Computed values

Crystal  Space group  Case  Theory  Remark  Result  observed
SrLa₂Ag  P4mm, no. 99  barium on the strontium site (Ba_Sr), site fraction 1/8  DFT (LDA)  doubtful: it includes the strain energy of another functional's geometry  substitution energy 0.12 eV  -
Ir₃Pd₅  Cmmm, no. 65  -  DFT-r2SCAN  -  volume 14.6 Å³/atom  -
(10-11) Ta₁₂Cr surface  R-3m, no. 166  4.6 Å thick  r2SCAN+SOC  -  work function 4.09 eV  -
(100) Hf₂Ti₄In₃ surface  C2/m, no. 12  20.7 Å thick  HSEsol  -  computed band gap 0.00 eV  -
RuCo₆Zn  P4/mmm, no. 123  -  SCAN+rVV10  -  density of states within about 0.4 eV of the Fermi level 0.692 states/eV per atom; spin polarisation near the Fermi level -21.95 %; largest spin moment on one atom 1.871 μB  -
(111) Ni₆BSn₂ surface  Fm-3m, no. 225  13.0 Å thick  DFT-r2SCAN  -  density of states within about 0.2 eV of the Fermi level 0.659 states/eV per atom  -
Ni3Cu7  C2/m  (100) surface, 12.4 Å film  MEAM (force field)  -  surface energy 1.60 J/m2  -
(100) Cd₂ZnTe₃ surface  C2, no. 5  6.7 Å thick  DFT-HSE06  -  mean distance to the nearest neighbour 2.677 Å; distance between the film's outermost nuclei 4.957 Å; shortest distance between two atoms 2.607 Å  -
Ga₆PAs₂Sb₃  Cm, no. 8  neutral gallium vacancy (V_Ga) (next to 2 As and 2 Sb), 36-atom cell, chemical potentials of the pure elements  BEEF-vdW  doubtful: it includes the strain energy of another functional's geometry  defect formation energy 1.67 eV  -
C15 YbIr₂  -  scandium on the ytterbium site (Sc_Yb), site fraction 1/8  DFT-r2SCAN  -  lattice constant a 7.464 Å; mean distance from the doped site to its 16 nearest neighbours 3.081 Å; change in volume per atom -0.258 %  -
(101) CaY₂As₂ surface  P4/mbm, no. 127  10.5 Å thick  HISS  doubtful: it includes the strain energy of another functional's geometry  surface energy 1.29 J/m2  -
HfZr₂Pd  P4/mmm, no. 123  nickel on the palladium site (Ni_Pd), site fraction 1/8  PET-OMat-S (machine-learned potential)  -  substitution energy 0.74 eV  -
(110) WRhPt surface  I4mm, no. 107  5.8 Å thick  DFT (LDA)  -  work function 5.13 eV  -
Sn₃CSi₁₂  Fmm2, no. 42  -  PET-MAD-S 1.6 (machine-learned potential)  -  bulk modulus 82 GPa  -
KAgCl₃  C2/c, no. 15  -  HISS  -  computed widest gap near the Fermi level 3.659 eV; computed gap between filled and empty levels 0.000 eV  -
Sr₂N₂I  P-1, no. 2  -  BEEF-vdW  -  density of states within about 0.4 eV of the Fermi level 0.423 states/eV per atom  -
(11-20) Cr₄ZnC₂P surface  P-6m2, no. 187  5.7 Å thick  DFT-r2SCAN  doubtful  work function 4.54 eV  -
Cr3Pd2  I4/mmm  (110) surface, 7.8 Å film  MACE-MPA-0 (machine-learned potential)  -  surface energy 1.48 J/m2  -
HfPdSi  P-62m, no. 189  -  DFT-HSE06  doubtful: it includes the strain energy of another functional's geometry  energy of formation -1.03 eV/atom  -
(111) ZrCd₃ surface  Pm-3m, no. 221  15.0 Å thick  DFT (LDA)  doubtful: it includes the strain energy of another functional's geometry  surface energy 1.29 J/m2  -
delafossite silver aluminum oxide  R-3m, no. 166  -  DFT-HSE06  -  volume 11.0 Å³/atom  AgAlO2 (P63/mmc): volume = 11.09 Å³/atom (diffraction)
wolframite-type NiMoO4  P2/c  Co substituting for Ni, 1 in 4  r2SCAN0  not the ground state  computed widest gap near the Fermi level 3.723 eV; computed gap between filled and empty levels 3.723 eV; net spin moment of the cell 9 μB; largest spin moment on one atom 2.695 μB  undoped NiMoO4 (P2/c): band gap = 1.7 eV (polycrystal, 295 K, optical reflectance edge)
Ti3Pd4In2  P-3m1  (10-10) surface, 3.8 Å film  DFT-r2SCAN  -  work function 4.05 eV  -
(001) cadmium diarsenide surface  P4₁2₁2, no. 92  15.4 Å thick  WC  -  ionization energy 4.52 eV  -